First-principles data

| Crystal | Symmetry | Case | Functional | Remark | Result | measured |
|---|---|---|---|---|---|---|
| zirconium aluminum carbide Zr5Al2C3 | No. 166 | under biaxial strain of +0.8% in the (11-20) plane | PBEsol | - | density of states N(E) averaged over approximately E_F ± 0.2 eV 0.310 states/eV per atom; total energy per atom referenced to zero strain 1.978 meV/atom; mean in-plane normal stress in the tension-positive convention 2.403 GPa | - |
| In3ScN4 | P-43m | on the lattice of Y3ScN4 | PBE | without LO-TO splitting | highest phonon wavenumber at q = 0 (without LO–TO splitting) 527 cm^-1 | - |
| GePb7C7Sn | No. 156 | - | MACE-MPA-0 (machine-learned potential) | - | C44 5.12 GPa; Poisson's ratio (Voigt–Reuss–Hill average) 0.392 | - |
| hafnium zirconium oxide HfZr3O8 | No. 25 | under biaxial strain of +0.5% in the (010) plane | AM05 | - | theoretical E_gap 4.00 eV | - |
| TeSe | No. 123 | -0.75% [110] uniaxial strain | LAK | - | theoretical E_gap 0.00 eV | unstrained Se0.5Te0.5 (alloy, P3121): optical gap 0.75 eV (approximate, nominal composition, optical absorption) |
| ScLi2 intermetallic | No. 139 | in the unit cell of ScAg2 | PBEsol | - | mean NN distance 2.803 Å; average nearest-neighbor distance at the 10-coordinate Li site 2.882 Å | - |
| Hf3VN4 | Pm-3m | - | PBEsol | doubtful | formation energy per atom -1.74 eV per atom | - |
| cubic Laves phase HfW2 | - | +2% [111] uniaxial strain | PBE | - | atomic volume 18.6 Å^3/atom | unstrained HfW2 (Fd-3m): volume 18.08 Å³/atom (diffraction) |
| TaMo7 intermetallic | No. 12 | under 16 GPa pressure | TPSS | - | theoretical E_gap 0.00 eV | - |
| fluorite-type nickel disilicide | - | under 16 GPa pressure | rSCAN | - | atomic volume 12.0 Å^3/atom | NiSi2 (Fm-3m) at ambient pressure: volume 13.17 Å³/atom (diffraction) |
| barium iron sulfide BaFe2S3 | No. 63 | -0.75% [100] uniaxial strain | PBE | doubtful | density of states N(E) averaged over approximately E_F ± 0.4 eV 0.667 states/eV per atom; total energy per atom referenced to zero strain 0.294 meV/atom; uniaxial stress (tension positive) -0.529 GPa | - |
| CdZnSeS | Pmm2 | -2% biaxial strain in the (001) plane | MACE-MPA-0 (machine-learned potential) | - | atomic volume 24.4 Å^3/atom | - |
| CuTe2Br | - | atomically thin sheet, in the unit cell of CuTe2Cl | HSE06 | - | ionisation energy 5.79 eV | - |
| Ni4GeSi3 | No. 6 | - | PET-OMat-S (machine-learned potential) | - | wavenumber of the lowest-lying optical phonon at the Brillouin zone centre (negative if imaginary) 137.0 cm^-1 | - |
| TaCo2Ag | P4/mmm | - | PBEsol | doubtful | density of states N(E) averaged over approximately E_F ± 0.2 eV 0.156 states/eV per atom | - |
| MgCdSe2 | P3m1 | P3m1 order with 38% unlike pairs | PBE | - | formation energy per atom -0.93 eV per atom | - |
| KLiTaNbO6 | No. 5 | in the unit cell of LiAgTaNbO6 | WC | doubtful | electron effective mass m* 3.76 m_e | - |
| MnCo intermetallic | No. 123 | under biaxial strain of -3% in the (110) plane | r2SCAN | - | DOS at E_F 0.968 states/eV per atom; average Fermi velocity 3.285 10⁵ m/s; spin polarization P close to the Fermi level -10.39 %; largest atomic spin magnetic moment 3.098 μ_B | - |
| FeVO4 | Cmmm | - | SevenNet-0 (machine-learned potential) | - | wavenumber of the lowest-lying optical phonon at the Brillouin zone centre (negative if imaginary) -228.0 cm^-1 | - |
| demicheleite-(Cl) (BiSCl) | Pnma | +3% uniaxial strain along [001] | optB88-vdW | - | atomic volume 27.0 Å^3/atom | unstrained BiSCl (Pnma): volume 25.33 Å³/atom (diffraction) |
| Si2GeO6 | No. 21 | - | SevenNet-0+D3(BJ) (machine-learned potential) | - | formation energy per atom -2.44 eV per atom | - |
| copper(II) oxide (CuO) | No. 225 | - | PBE | - | bulk modulus B 178 GPa | - |
| GdCo3B2 | P6/mmm | - | AM05 | - | density of states N(E) averaged over approximately E_F ± 0.2 eV 0.565 states/eV per atom; spin polarization P close to the Fermi level -1.57 %; largest atomic spin magnetic moment 6.901 μ_B | - |
| magnesium zinc selenide MgZnSe2 | No. 186 | under biaxial strain of +2.4% in the (0001) plane | PET-OMat-S+D3(BJ) (machine-learned potential) | - | wavenumber of the lowest-lying optical phonon at the Brillouin zone centre (negative if imaginary) 33.44 cm^-1 | - |